{"compound": "SnSiC2", "space_group": "P63mc", "system": "-0.8% biaxial strain in the (0001) plane", "method": "PET-OMAD-S+D3(BJ) (machine-learned potential)", "volume [Å³ per atom]": 12.7}
{"compound": "Cs1 S3 Ta1", "space_group": "P6_3mc", "system": "+2% biaxial strain in the (0001) plane, other dimensions held", "method": "r2SCAN", "theoretical smallest direct gap [eV]": 0.726}
{"compound": "wurtzite ZnSe", "space_group": "P63mc", "system": "+1.5% biaxial strain in the (0001) plane, other dimensions held", "method": "Stillinger-Weber (force field)", "energy relative to the unstrained cell [meV/atom]": 4.726, "mean in-plane stress, positive in tension [GPa]": 2.218}
{"compound": "1T-VS2", "system": "on the lattice of VSe2", "method": "PBE+D3(BJ)", "density of states within about 0.2 eV of the Fermi level [states/eV per atom]": 0.499, "mean Fermi velocity [10⁵ m/s]": 2.559, "spin polarisation near the Fermi level [%]": 8.41, "largest spin moment on one atom [μB]": 0.781}
{"compound": "Se2 Sn1", "system": "isolated sheet", "method": "HSEsol", "theoretical smallest direct gap [eV]": 1.037}
{"compound": "CoAl2", "space_group": "Cmmm", "method": "LDA", "density of states within about 0.2 eV of the Fermi level [states/eV per atom]": 0.428, "shear modulus (Hill average) [GPa]": 65.82, "Young's modulus (Hill average) [GPa]": 173.3, "Poisson's ratio (Hill average)": 0.317, "longitudinal speed of sound in a polycrystal [km/s]": 6.932, "transverse speed of sound in a polycrystal [km/s]": 3.590}
{"compound": "L10 PdZn", "space_group": "P4/mmm", "system": "+2% uniaxial strain along [100]", "method": "PW91", "volume [Å³ per atom]": 14.4, "experiment": "unstrained PdZn (P4/mmm): volume 14.06 Å³/atom (diffraction)"}
{"compound": "Ge2SSe", "space_group": "Pmn21", "system": "-1.2% biaxial strain in the (010) plane", "method": "rev-vdW-DF2", "mean electron effective mass [electron masses]": 0.29}
{"compound": "fcc Cu", "system": "at 2.5 GPa", "method": "PBE+D3(BJ)", "density of states within about 0.2 eV of the Fermi level [states/eV per atom]": 0.292, "mean Fermi velocity [10⁵ m/s]": 11.08}
{"compound": "Ba1 O6 Sr1 Ti2", "space_group": "P4mm", "system": "-1.5% biaxial strain in the (001) plane", "method": "PBEsol", "remark": "doubtful", "hole mass (harmonic mean over directions) [m_e]": 1.253}
{"compound": "Ag3 Li1", "space_group": "P6_3/mmc", "system": "+2% biaxial strain in the (0001) plane", "method": "PBE", "volume [Å³ per atom]": 17.6}
{"compound": "Ge2 Ni1 Pd2 Pt1", "space_group": "P-6m2", "method": "PET-OMat-S (machine-learned potential)", "formation energy [eV per atom]": -0.35}